La2SSe2 (space group P-6m2) by PBE+D4 => mean atomic volume 34 Å3/atom
Sr2HfZrO6 (space group P4/mmm) by SevenNet-l3i5+D3(BJ) (machine-learned potential) => heat of formation -3.4 eV per atom
PbTe (space group P6_3/mmc), biaxially strained by -4.5% in the (0001) plane by GFN1-xTB (tight binding) => lowest Γ-point phonon frequency excluding acoustic modes (imaginary reported as negative) 39.49 cm-1
SnO2 (space group C222_1) by RPBE+D3 => computed direct band gap 2.076 eV [experiment: SnO2 (rutile, P42/mnm): band gap 3.8 eV (powder, UV-vis-NIR diffuse reflectance)]
FeCl2 (space group C2/m), biaxially strained by -1.5% in the (001) plane by rev-vdW-DF2 (remark: not the ground state) => highest spin magnetic moment among all atomic sites 3.430 μB, total energy per atom referenced to zero strain 2.762 meV atom⁻¹, average in-plane stress (tensile positive) -1.349 GPa [experiment: unstrained FeCl2 (hexagonal, R-3m): ordered moment 4.4 μB (for Fe, neutron diffraction)]
Ag5Ti2F13 (space group C2/m), +0.5% biaxial strain in the (001) plane by DFT (PBE) => effective mass of electrons 1.43 m0
ScHO2 (space group P2_1/m) by r2SCAN+D3(BJ) => ρ 3.619 g cm⁻³, mean nearest-neighbor separation 1.534 Å, lattice parameter along the a axis 4.107 Å, lattice parameter b 3.334 Å, cell parameter along the c axis 5.547 Å, β (conventional cell) 109.7 ° [experiment: ScHO2 (orthorhombic, Cmcm): density 3020 kg/m³]
Al3GaN4 (space group P3m1) by DFT (PBEsol) => static εr 9
VCrS4 (space group P2/m), biaxially strained by +2% in the (001) plane by PBE+D3(BJ) => net magnetic moment μ 0.3 Bohr magnetons per atom
CuSbF4 (space group R-3m) by TPSS => effective mass of electrons 1.06 m0
α-Sn by AM05 (remark: doubtful) => mean density of states in a window of roughly ±0.2 eV centred on EF 0.067 states/eV per atom
Gd3TiC (space group Pm-3m) by DFT (PBE) => heat of formation 0.1 eV per atom
Hg2Ti3Zr3 (space group R32), biaxially strained by +1% in the (10-10) plane by DFT-LDA => cell parameter along the c axis 9.268 Å, ρ 9.093 g cm⁻³, mean nearest-neighbor separation 2.719 Å, d_min(Zr–first shell) 2.642 Å, d_max from Zr to its first coordination shell 3.317 Å, strain component in the direction normal to (10-10) -0.843 %
YScN2 (space group P4/mmm) by DFT (PBE) => mean atomic volume 13 Å3/atom
Ga2AlPAs2 (space group I-4m2) by DFT-LDA => lowest Γ-point phonon frequency excluding acoustic modes (imaginary reported as negative) 80.13 cm-1
Cu2CaP2 (space group I4/mmm), at the lattice parameters of CaPd2P2 by r2SCAN meta-GGA (remark: without LO-TO splitting) => highest phonon wavenumber at q = 0 (without LO–TO splitting) 347 cm-1
PtCo (space group Pm-3m) by SevenNet-l3i5 (machine-learned potential) (remark: without LO-TO splitting) => highest phonon wavenumber at q = 0 (without LO–TO splitting) 196 cm-1
In6P5As (space group C222), +3% biaxial strain in the (001) plane by PET-OMAD-S (machine-learned potential) => mean atomic volume 26 Å3/atom
ZnAgCa (space group C2/m), biaxially strained by -1.5% in the (001) plane by DFT (PBEsol) => mean density of states in a window of roughly ±0.2 eV centred on EF 0.550 states/eV per atom, total energy per atom referenced to zero strain 3.082 meV atom⁻¹, average in-plane stress (tensile positive) -1.381 GPa
K2AgFeF6 (space group Fm-3m), +2% uniaxial strain along [111], other dimensions held by PBE+U (remark: not the ground state) => highest spin magnetic moment among all atomic sites 4.347 μB
Ti2NbCo8Cu (space group Pmm2), -1% biaxial strain in the (001) plane by DFT-LDA => mean density of states in a window of roughly ±0.4 eV centred on EF 1.342 states/eV per atom
ScSbTe3 (space group Cm), at 1 GPa by PET-OMat-S+D3(BJ) (machine-learned potential) => mean atomic volume 28 Å3/atom
B2 HgLa by r2SCAN meta-GGA => K0 55 GPa
WTiO5 (space group Amm2) by DFT (PBE) => mean atomic volume 13 Å3/atom